ordered W0.5Mo0.5O3 in Amm2
functional: hybrid DFT (HSE06)
computed VBM–CBM gap: 2.5 eV

Hg4S2SeTe in P3m1, 20% unlike-species pairs, P3m1 ordering
functional: PBE+D3
computed VBM–CBM gap: 0.0 eV

ordered SrI0.25Br1.75 in Cm, at the lattice parameters of Ca4IBr7
functional: AM05
computed VBM–CBM gap: 4.4 eV

ordered PdGe0.125Si0.875 in Pm, at the lattice parameters of Ni8GeSi7
functional: DFT-PBE
computed VBM–CBM gap: 0.0 eV

Ge2Si in C2/m
functional: HSE06@PBE
computed VBM–CBM gap: 0.9 eV

TiZr2Se6 in Immm
functional: WC
computed VBM–CBM gap: 0.0 eV

NaZn2 in P6/mmm
functional: PBE+D3(BJ)
computed VBM–CBM gap: 0.0 eV

ordered Hf0.5Zr0.5O2 in Pc, (100) in-plane biaxial strain of +1%
functional: DFT (r2SCAN)
computed VBM–CBM gap: 4.3 eV

KBe2BO3F2 in R32, at a pressure of 15 GPa
functional: HSE06@PBE
computed VBM–CBM gap: 10.4 eV
experiment: KBe2BO3F2 (R32) at ambient pressure: optical gap = 8.45 eV (UV absorption edge)

LiAlW2O8 in P2
functional: DFT-PBEsol
computed VBM–CBM gap: 3.0 eV

TiNb5W2C4 in Pm, +1.6% [001] uniaxial strain
functional: DFT-PBE
computed VBM–CBM gap: 0.0 eV

rock-salt MgTe
functional: DFT-PBE
computed VBM–CBM gap: 0.5 eV
experiment: MgTe (phase not stated): band gap = 3.49 eV

ordered In0.375Ga0.625Se, 2D slab, under an in-plane biaxial strain of +2%
functional: HSE06@PBE
computed VBM–CBM gap: 2.3 eV

wurtzite InP in P63mc
functional: GW (G₀W₀@LDA)
computed VBM–CBM gap: 1.0 eV
experiment: InP (P63mc): band gap = 1.42 eV (nanostructure, 300 K, photoluminescence)

In2AlP2Sb in I-4m2, (001) in-plane biaxial strain of +0.75%
functional: DFT (r2SCAN)
computed VBM–CBM gap: 0.8 eV

BiScO3 in R-3c
functional: r2SCANh
computed VBM–CBM gap: 3.0 eV

Cs2Sn4Cl5Br5 in Cm, +1.2% [100] uniaxial strain
functional: DFT-PBE
computed VBM–CBM gap: 3.0 eV

InAlO3 in R-3c
functional: HSE06@PBE
computed VBM–CBM gap: 3.7 eV

LaYPt4Ge4 in P4mm, at the lattice parameters of LaYPt4Si4
functional: DFT (r2SCAN)
computed VBM–CBM gap: 0.0 eV

B20 RuSi, (001) in-plane biaxial strain of +2.4%
functional: DFT (r2SCAN)
remark: doubtful: the gap is so narrow that the bands may be crossed or inverted
computed VBM–CBM gap: 0.1 eV
experiment: unstrained RuSi (P213): band gap = 0.26 eV (electrical transport)

B2SbAs in R3m
functional: DFT (LDA)
computed VBM–CBM gap: 0.7 eV

cubic BaTiO3 in Pm-3m, (001) in-plane biaxial strain of +0.8%
functional: r2SCANh
computed VBM–CBM gap: 2.9 eV
experiment: unstrained BaTiO3 (Pm-3m): band gap = 3.41 eV (thermal gap from high-temperature equilibrium conductivity (above 600 C), conductivity minimum vs PO2)

Ga3N2P in P3m1, (0001) in-plane biaxial strain of -2%
functional: DFT (r2SCAN)
computed VBM–CBM gap: 0.0 eV

Ag2CuSn in I-4m2
functional: DFT-PBEsol
computed VBM–CBM gap: 0.0 eV

ordered Ga0.6Al0.4N in I-4m2, +2% [100] uniaxial strain
functional: DFT (LDA)
computed VBM–CBM gap: 2.2 eV
experiment: Ga0.6Al0.4N (alloy, wurtzite, P63mc): band gap = 4.22 eV (film, 295 K, optical transmission)

Ga2AlAs3 in Cm, -1.5% uniaxial strain along [100]
functional: HSE06@PBE
computed VBM–CBM gap: 1.1 eV

HFeO2 in C2/c
functional: DFT-PBEsol
computed VBM–CBM gap: 0.2 eV

ordered MoSe1.5Te0.5 in P3m1
functional: GW (G₀W₀@LDA)
remark: doubtful
computed VBM–CBM gap: 0.7 eV
experiment: MoSe1.5Te0.5 (alloy, P63/mmc): optical gap = 1.42 eV (1 layer, photoluminescence peak)

Hg3STe2 in P3m1
functional: hybrid DFT (HSE06)
computed VBM–CBM gap: 0.0 eV

GeSi2N4 in Pm, (100) in-plane biaxial strain of -2.4%
functional: HSE06@PBE
computed VBM–CBM gap: 5.1 eV

FeTe, sheet
functional: MS2
computed VBM–CBM gap: 0.0 eV

Cd3Se2Te in Cmc21, (010) in-plane biaxial strain of +2%
functional: HSE06@PBE
computed VBM–CBM gap: 1.0 eV